Computed values

When AlGaMnO₄ [Cmcm] is calculated with r2SCAN+U, the elastic constant (C11) is 231 GPa, the elastic constant (C12) is 86.1 GPa, the elastic constant (C13) is 62.0 GPa, the elastic constant (C22) is 276 GPa, the elastic constant (C23) is 116 GPa and the elastic constant (C33) is 329 GPa.

When Sn₆As₂TeS₃ [C2/m] is calculated with hybrid DFT (HSE06), the computed band gap with spin-orbit coupling is 0.00 eV.

When CaYPd4 [F-43m] is calculated with DFT (r2SCAN), the formation energy is -0.76 eV per atom.

When Hg₂RbCl₅ [P2₁/m] is calculated with r2SCAN+rVV10, the field gradient Vzz (Rb) is 2.71 ×10²¹ V/m², the field gradient's asymmetry (Rb) is 0.27, the quadrupole coupling size (Rb) is 8.74 MHz and the highest NQR line (Rb) is 4.42 MHz.

We ran DFT (r2SCAN) on Ga₅CrLa [P4/mmm] and found that its plasma frequency is 3.34 eV, its rms Fermi velocity is 4.91 ×10⁵ m/s, its resistivity times mean free path is 23.8 ×10⁻¹⁶ Ω m², its lowest plasma frequency is 2.34 eV, its highest plasma frequency is 3.74 eV and its resistivity times mean free path along best axis is 19.6 ×10⁻¹⁶ Ω m².

We ran r2SCAN+U on CePb₂CsCl₈ [P2/m] and found that its nearest neighbours (Ce–Cl) is 2.76 Å, its nearest neighbours (Pb–Cl) is 2.84 Å and its nearest neighbours (Cs–Cl) is 3.34 Å.

When NiVP [P6̄2m] is calculated with DFT (r2SCAN), the log moment slope with log volume is 3.57 and the hydrostatic bulk modulus is 179 GPa.

When BaC₂ [C2/c] is calculated with r2SCAN shifted to the HSE06 gap, the onset of direct absorption at 1 per μm is 3.96 eV, the computed onset above band gap is 0.70 eV, the onset of direct absorption at 10 per μm is 4.75 eV, the direct absorption at 589 nm is 0.00 per μm and the efficiency of an ideal solar cell 0.5 μm thick by direct absorption is 0.2 %.

We ran DFT (r2SCAN) on TeO3 [R-3c] and found that its elastic constant (C11) is 231 GPa, its elastic constant (C12) is -20.7 GPa, its elastic constant (C13) is 92.0 GPa, its elastic constant (C33) is 299 GPa, its elastic constant (C44) is 184 GPa and its elastic constant (C14) is -81.6 GPa.

We ran r2SCAN+rVV10 on C₂₈H₂₉NO₅ [P1] and found that its hole mass (at 2° from [110]) is 5.1 m_e and its hole mass (along [1−10]) is 16 m_e.

When Zn₃PtNi₂Zr₃ [P6̄2m] is calculated with DFT (r2SCAN), the mean interband ε2 from 800 to 2500 nm is 34.

When Mn2Zn6Ge [C2/m] is calculated with DFT (r2SCAN), the volume is 14.3 Å³ per atom.

We ran r2SCAN+rVV10 on BiAg₂CaSb [P4/nmm] and found that its unscreened plasma energy of free electrons is 4.46 eV, its least unscreened plasma energy over polarisations is 1.06 eV, its lowest plasmon is 11.86 eV, its sunlight absorbed by an opaque piece is 47 %, its daylight through a 10 nm film is 26 % and its width of hyperbolic range is 0.60 eV.

When PaBa₃O₆ [R3̄] is calculated with DFT (r2SCAN), the nearest neighbours (Pa–O) is 2.15 Å and the nearest neighbours (Ba–O) is 2.63 Å.

When V₃O₅F [P2₁] is calculated with r2SCAN+U, the shear modulus is 96.2 GPa, the Young's modulus is 248 GPa, the Poisson ratio is 0.29, the density is 4.54 g/cm³, the hydrostatic bulk modulus is 195 GPa and the universal anisotropy index is 0.69.

We ran DFT (r2SCAN) on In₃Ir₂Hf₃ [P6̄2m] and found that its permittivity at 633 nm (ε1) is 2.7 and its permittivity at 633 nm (ε2) is 27.

When AlZn₂Ca₂ [Immm] is calculated with DFT (r2SCAN), the electrons per atom (filled shells, Zn 3d) is 10, the band centre from the Fermi level (filled shells, Zn 3d) is -7.45 eV, the electrons per atom (filled shells, Al 3p) is 3.7 and the band centre from the Fermi level (filled shells, Al 3p) is -2.03 eV.

When Sn₄GeSe₆ [Cc] is calculated with r2SCAN+rVV10, the nearest neighbours (Ge–Se) is 2.31 Å and the nearest neighbours (Sn–Se) is 2.67 Å.

When C₁₀H₆Br₆HgN₂ [C2/m] is calculated with r2SCAN + SOC, the r2SCAN gap with the coupling is 2.77 eV.

When Ni₃Sc [P6₃/mmc] is calculated with DFT (r2SCAN), the field gradient Vzz (Sc) is -0.17 ×10²¹ V/m², the field gradient's asymmetry (Sc) is 0.00, the quadrupole coupling size (Sc) is 0.921 MHz, the highest NQR line (Sc) is 0.197 MHz, the field gradient Vzz (Ni) is 1.33 ×10²¹ V/m² and the field gradient's asymmetry (Ni) is 0.93.

We ran DFT (r2SCAN) on Al₂₀V₂Er [Fd3̄m] and found that its nearest neighbours (V–Al) is 2.55 Å, its nearest neighbours (Al–Al) is 2.68 Å and its nearest neighbours (Er–Al) is 3.11 Å.

When AlMg₂Si₂ [P4/mbm] is calculated with DFT (r2SCAN), the wavelength (dip in reflectance) is 670 nm and the reflectance (dip in reflectance) is 48 %.

We ran DFT (r2SCAN) on TiULiS₄ [Imma] and found that its mean Bader basin volume (Li) is 4.0 Å³, its mean Bader basin volume (U) is 19.5 Å³, its mean Bader basin volume (Ti) is 9.8 Å³ and its mean Bader basin volume (S) is 30.0 Å³.

We ran hybrid DFT (HSE06) on Ti₂Te₂S [P2₁/m] and found that its sizes of the largest moments within atomic spheres (Ti) is 0.68 μB.

We ran r2SCAN+rVV10 on CuCeTlSe₃ [Cmcm] and found that its formation energy is -1.16 eV per atom.

When Sn₄MnSe₅ [I4] is calculated with r2SCAN+rVV10, the shear modulus is 21.5 GPa, the Young's modulus is 54.4 GPa, the Poisson ratio is 0.26, the density is 5.93 g/cm³, the hydrostatic bulk modulus is 37.2 GPa and the universal anisotropy index is 3.2.

We ran DFT (r2SCAN) on Nb₄Ba₃O₁₂ [Im3̄m] and found that its states at the Fermi level is 0.20 per eV per atom.

We ran r2SCAN+rVV10 on C₂₄H₃₀Fe₄O₁₄ [P1̄] and found that its largest spin moment within a sphere is 3.63 μB.

When ScHf3Ir4 [Pmmm] is calculated with DFT (r2SCAN), the mean Bader basin volume (Sc) is 9.6 Å³, the mean Bader basin volume (Hf) is 12.3 Å³ and the mean Bader basin volume (Ir) is 22.7 Å³.

When Sr₂Sb₂O₂Se₃ [C2/m] is calculated with r2SCAN + SOC, the r2SCAN gap with the coupling is 0.88 eV. When Sr2Sb2O2Se3 (P21/c) is measured, the optical gap is 1.72 eV (at an unstated temperature, by diffuse reflectance, on a powder).

When La3NiRh8 [R-3m] is calculated with DFT (r2SCAN), the field gradient Vzz (Ni) is -2.32 ×10²¹ V/m², the field gradient's asymmetry (Ni) is 0.09, the quadrupole coupling size (Ni) is 9.07 MHz and the highest NQR line (Ni) is 4.54 MHz.

We ran DFT (r2SCAN) on SrAu₅Si₂Bi [P4/mmm] and found that its absorption of a small sphere in water (400 to 700 nm) is 15 μm²/μm³ and its absorption of a small sphere in water (700 to 1350 nm) is 6.8 μm²/μm³.